CuCd2InS4 (I-42m)
functional: PBEsol
remark: without LO-TO splitting
highest zone-center phonon frequency: 304 cm⁻¹

Si2Ge3C (Imm2), applied [010]–[100] shear of +0.75%
functional: GFN1-xTB (tight binding)
remark: without LO-TO splitting
highest zone-center phonon frequency: 498 cm⁻¹

TiOs2Ge (Fm-3m)
functional: HSE06
remark: without LO-TO splitting
highest zone-center phonon frequency: 276 cm⁻¹

Sr2BeN2 (I4/mmm)
functional: r2SCAN+D4
remark: without LO-TO splitting
highest zone-center phonon frequency: 1218 cm⁻¹

Sc3Cu2Zn (P4/mmm), +1% strain applied along the [110] axis
functional: HSE06
remark: without LO-TO splitting
highest zone-center phonon frequency: 239 cm⁻¹

IrAg2CuAl4 (P3m1), +1.6% uniaxial strain along [11-20], other dimensions held
functional: PET-MAD-S 1.6 (machine-learned potential)
remark: without LO-TO splitting
highest zone-center phonon frequency: 359 cm⁻¹

IrCuAl2 (P63mc)
functional: MACE-MPA-0 (machine-learned potential)
remark: without LO-TO splitting
highest zone-center phonon frequency: 368 cm⁻¹

WTaSi2C4 (P3m1)
functional: PBEsol
remark: without LO-TO splitting
highest zone-center phonon frequency: 824 cm⁻¹

wurtzite beryllium monoxide, applied [1-100]–[11-20] shear of +6.75%
functional: r²SCAN
remark: without LO-TO splitting
highest zone-center phonon frequency: 899 cm⁻¹
lab value: unstrained BeO (bromellite, P63mc): highest zone-centre phonon 1097 cm⁻¹ (Raman)

w-boron nitride (P63mc), applied [1-100]–[11-20] shear of +3.38%
functional: r²SCAN
remark: without LO-TO splitting
highest zone-center phonon frequency: 1148 cm⁻¹
lab value: unstrained BN (hexagonal, AA' stacking, P63/mmc): highest zone-centre phonon 1366 cm⁻¹ (Raman spectroscopy)

Al2GeSe (I-42d), +2% biaxial strain in the (001) plane
functional: PBEsol
remark: without LO-TO splitting
highest zone-center phonon frequency: 375 cm⁻¹

Ti4MoWC4 (Pm)
functional: r²SCAN
remark: without LO-TO splitting
highest zone-center phonon frequency: 711 cm⁻¹

Mg2SnGeN4 (I-4)
functional: B3LYP
remark: without LO-TO splitting
highest zone-center phonon frequency: 698 cm⁻¹

Li4RaSb2 (R-3m), ε_biax = +0.5% in the (0001) plane
functional: HSEsol
remark: without LO-TO splitting
highest zone-center phonon frequency: 362 cm⁻¹

Cu2GeSTe2 (Imm2)
functional: HSE06
remark: without LO-TO splitting
highest zone-center phonon frequency: 277 cm⁻¹

Mg2ScTaO6 (R3), under biaxial strain of +1.5% in the (0001) plane, other dimensions fixed
functional: r²SCAN
remark: without LO-TO splitting
highest zone-center phonon frequency: 770 cm⁻¹